First-principles data

Compound & Symmetry & Case & Method & Remark & Result & experiment \\
\hline
rock-salt SrO & Fm-3m & - & PBE & - & volume 17.6 Å³/atom & volume 17.18 Å³/atom (diffraction) \\
ordered W0.5Mo0.5O3 & P21/m & (001) in-plane biaxial strain of +3% & PBE & doubtful: the gap is so narrow that the bands may be crossed or inverted & calculated smallest direct gap 0.145 eV & - \\
Al2AsSb & R3m & +2% biaxial strain in the (11-20) plane, other dimensions held & PBE & - & lowest optical phonon at the zone centre (negative if imaginary) 62.73 cm⁻¹ & - \\
CrNbN2 & Fd-3m & - & WC & - & net magnetic moment 0.52 μB/atom & - \\
CsCrP2Se7 & C2 & +0.5% [100] uniaxial strain & MACE-MPA-0 (machine-learned potential) & - & volume 31.3 Å³/atom & - \\
SiO2 & Pccn & +1.6% biaxial strain in the (100) plane & HSE06@PBE & - & calculated band gap 7.38 eV & unstrained SiO2 (quartz, P3121): band gap 9.0 eV (approximate) \\
ordered MoSSe0.5Te0.5 & P3m1 & (0001) in-plane biaxial strain of -1% & HSE06 & - & calculated smallest direct gap 1.792 eV & - \\
SrCaAsI & Pmm2 & on the lattice of SrCaPI & HSE06+D3(BJ)+SOC & - & calculated band gap 1.47 eV & - \\
BP (boron phosphide) & P-6m2 & - & LDA & - & lowest optical phonon at the zone centre (negative if imaginary) 54.16 cm⁻¹ & - \\
TiNb2N3 & Immm & +1% [001] uniaxial strain & PBE & - & density of states within about 0.2 eV of the Fermi level 0.444 states/eV per atom; energy relative to the unstrained cell 1.140 meV/atom; uniaxial stress, positive in tension 3.289 GPa & - \\
ordered SnSe0.5Te1.5 & P3m1 & - & LDA & - & density of states within about 0.2 eV of the Fermi level 0.550 states/eV per atom & - \\
FeCoPtNi & Pm & -2.25% [100] uniaxial strain & PBEsol & - & calculated band gap 0.00 eV & - \\
MnAg & Pm-3m & - & RPBE & not the ground state & bulk modulus 80 GPa & - \\
TiRuTe & F-43m & (111) in-plane biaxial strain of +4.5% & PBEsol & - & volume 19.5 Å³/atom & - \\
ordered SnW0.5Mo0.5S4 & Pmm2 & -1.5% [100] uniaxial strain & r²SCAN+rVV10 & - & density of states within about 0.4 eV of the Fermi level 0.329 states/eV per atom & - \\
ordered Ba0.5Sr0.5ZrO3 & R3m & - & GW (G0W0@PBEsol) & - & calculated smallest direct gap 4.905 eV & - \\